crystal, symmetry, system, functional, remark, result, measured
hexagonal BaAl2Sn3, P6/mmm, -, r2SCAN+SOC, doubtful, DOS near E_F (about ±0.2 eV) 0.451 states/eV per atom, -
ScZrTaO6, P42nm, -2.4% biaxial strain in the (001) plane, r2SCAN, -, average in-plane stress (tensile positive) -9.273 GPa, -
tetragonal SrZrO2S, P4mm, -, PBEsol, -, calculated E_g (direct) 3.296 eV, -
chalcopyrite CuBTe2, -, -, PBEsol, doubtful, electron effective mass 0.42 m_e, -
Al5AsSb4, R3m, +2.25% shear strain between [0001] and [11-20], r2SCAN, without LO-TO splitting, highest optical phonon frequency at Γ 359 1/cm, -
BaMg2Si2, I4/mmm, -, PBEsol, -, cell volume per atom 23.2 Å3/atom, volume 23.98 Å³/atom (diffraction)
cubic TiFe5, F-43m, P = 5 GPa, r2SCAN+rVV10, doubtful, calculated band-gap energy 0.00 eV, -
rhombohedral CdAlPSe, R3m, -, r2SCAN, without LO-TO splitting, highest optical phonon frequency at Γ 403 1/cm, -